DFT results

1. poitevinite (H2CuSO5), point defect N_O (site 2 of 5), 10% N: PBE+D3(BJ) (remark: doubtful) computed widest gap in the density of states around EF 3.691 eV, computed energy separation between the highest filled and lowest empty states 0.453 eV
2. W3MoS4Se4 (No. 25): DFT-HSE06 (remark: doubtful: the step to a band edge, which was taken from another method's bands, may not hold here) computed widest gap in the density of states around EF 1.383 eV, computed energy separation between the highest filled and lowest empty states 1.383 eV
3. SnSSe (No. 156): PBE+D3(BJ) computed widest gap in the density of states around EF 0.399 eV, computed energy separation between the highest filled and lowest empty states 0.399 eV [measured: SnSSe (alloy, P-3m1): band gap 1.59 eV (nanostructure, diffuse reflectance)]
4. Ga2AlP3 (No. 156): DFT-HSE06 computed widest gap in the density of states around EF 2.226 eV, computed energy separation between the highest filled and lowest empty states 2.226 eV
5. Bi4S3Te3 (No. 2), neutral point defect V_Bi (site 1 of 2), 30-atom cell: HSE03 (remark: doubtful) computed widest gap in the density of states around EF 0.344 eV [measured: undoped Bi2Te1.5S1.5 (alloy, R-3m): band gap 0.2 eV (ARPES at 10-80 K)]
6. YScAlN3 (P3m1): DFT-PBEsol computed widest gap in the density of states around EF 0.240 eV, computed energy separation between the highest filled and lowest empty states 0.240 eV
7. GeSi2N4 (Pm), Al substituting for Ge (site 2 of 2), 1 in 4: DFT-PBE (remark: doubtful: the moment doesn't fit the electron count, so bands are partly filled on this k-mesh) computed widest gap in the density of states around EF 3.842 eV, computed energy separation between the highest filled and lowest empty states 0.000 eV
8. MgZn2O3 (No. 8), neutral point defect Mg_Zn (site 3 of 4), 36-atom cell: HSE06@PBE computed widest gap in the density of states around EF 3.374 eV, computed energy separation between the highest filled and lowest empty states 3.374 eV [measured: MgZn2O3 (alloy, P63mc): band gap 3.99 eV (film, optical transmission)]
9. WMoTe4 (No. 164), neutral point defect V_Te (site 3 of 4), 36-atom cell: HSE06@PBE computed widest gap in the density of states around EF 0.792 eV, computed energy separation between the highest filled and lowest empty states 0.792 eV
10. rhombohedral antimony triiodide (No. 148), point defect Zn_Sb, 1 in 8: DFT (LDA) computed widest gap in the density of states around EF 2.007 eV, computed energy separation between the highest filled and lowest empty states 0.000 eV [measured: undoped SbI3 (R-3): band gap 2.2 eV]
11. In2GaP3 (P3m1): DFT-HSE06 computed widest gap in the density of states around EF 1.431 eV, computed energy separation between the highest filled and lowest empty states 1.431 eV
12. MoSSe (No. 160), point defect Br_S, under -3% of biaxial strain in the (0001) plane (on the ordered crystal's own axes), 1 in 12: DFT (LDA) computed widest gap in the density of states around EF 0.751 eV, computed energy separation between the highest filled and lowest empty states 0.000 eV [measured: MoSSe (Janus 1H monolayer, P3m1): optical gap 1.75 eV (monolayer, 77 K, photoluminescence)]
13. H4NF (P63mc), O substituting for N, 1 in 6: DFT-r2SCAN computed widest gap in the density of states around EF 6.254 eV, computed energy separation between the highest filled and lowest empty states 0.000 eV
14. HfSiC2 (R3m): DFT-r2SCAN (remark: doubtful: the k-points may have missed a band edge, or a crossing of bands) computed widest gap in the density of states around EF 1.613 eV, computed energy separation between the highest filled and lowest empty states 1.613 eV
15. Ga3AlO6 (No. 146): PBE+D3(BJ) computed widest gap in the density of states around EF 3.305 eV, computed energy separation between the highest filled and lowest empty states 3.305 eV [measured: Al0.5Ga1.5O3 (alloy, monoclinic beta, C2/m): band gap 5.15 eV (film, XPS energy loss onset)]
16. Hf3S4Se2, 2D sheet: HSE03 computed widest gap in the density of states around EF 1.490 eV, computed energy separation between the highest filled and lowest empty states 1.490 eV
17. AlF3 (Cmcm): HSE06@PBE computed widest gap in the density of states around EF 10.00 eV, computed energy separation between the highest filled and lowest empty states 10.00 eV [measured: AlF3 (R-3c): band gap 11.0 eV (approximate value)]
18. MgZnGe2O6 (No. 146): DFT-PBE computed widest gap in the density of states around EF 2.751 eV, computed energy separation between the highest filled and lowest empty states 2.751 eV
19. Hf3ZrO8 (No. 38), neutral point defect V_O (site 4 of 6), 24-atom cell: DFT-PBEsol computed widest gap in the density of states around EF 2.664 eV, computed energy separation between the highest filled and lowest empty states 1.195 eV
20. vacancy-ordered double perovskite cesium hexabromoplatinate: HSE06@PBE computed widest gap in the density of states around EF 2.398 eV, computed energy separation between the highest filled and lowest empty states 2.398 eV [measured: optical gap 1.88 eV (powder)]
21. Ge4SnSiN8 (No. 160): HSEsol computed widest gap in the density of states around EF 2.699 eV, computed energy separation between the highest filled and lowest empty states 2.699 eV
22. cubic spinel zinc gallate, neutral point defect V_Ga, 28-atom cell: SCAN computed widest gap in the density of states around EF 2.087 eV, computed energy separation between the highest filled and lowest empty states 0.000 eV
23. beta-silicon nitride: PBEsol0 computed widest gap in the density of states around EF 6.383 eV, computed energy separation between the highest filled and lowest empty states 6.383 eV [measured: Si3N4 (amorphous): band gap 5.0 eV (stoichiometric)]
24. ScSbSeTe2, 2D sheet: optB88-vdW computed widest gap in the density of states around EF 1.000 eV, computed energy separation between the highest filled and lowest empty states 1.000 eV
25. cubic diamond (carbon), point defect P_C, 1 in 54: PBEsol+D3(BJ) computed widest gap in the density of states around EF 3.641 eV, computed energy separation between the highest filled and lowest empty states 0.000 eV [measured: C (diamond, Fd-3m): band gap 5.47 eV (undoped)]
26. MgSn5O6 (No. 8), neutral point defect V_O (site 2 of 3), 36-atom cell: PBE+D3(BJ) computed widest gap in the density of states around EF 0.218 eV, computed energy separation between the highest filled and lowest empty states 0.218 eV
27. BaSrCa2N2Cl2 (No. 160): DFT-HSE06 computed widest gap in the density of states around EF 2.558 eV, computed energy separation between the highest filled and lowest empty states 2.558 eV
28. Mg2SnGeO6 (No. 146), point defect Bi_Ge, 1 in 4: DFT-PBEsol computed widest gap in the density of states around EF 1.386 eV, computed energy separation between the highest filled and lowest empty states 0.000 eV
29. ZrSiC2 (No. 186): MS2 computed widest gap in the density of states around EF 0.984 eV, computed energy separation between the highest filled and lowest empty states 0.984 eV
30. Al2PAs (No. 160), under +1.5% of biaxial strain in the (0001) plane ({111} on the underlying cubic axes): r²SCAN+D3(BJ) computed widest gap in the density of states around EF 1.762 eV, computed energy separation between the highest filled and lowest empty states 1.762 eV
31. TiSn3S7Te (No. 160), neutral point defect V_Sn, 24-atom cell: DFT-HSE06 computed widest gap in the density of states around EF 0.381 eV, computed energy separation between the highest filled and lowest empty states 0.000 eV
32. InGa7As8 (P1): HSEsol computed widest gap in the density of states around EF 1.042 eV, computed energy separation between the highest filled and lowest empty states 1.042 eV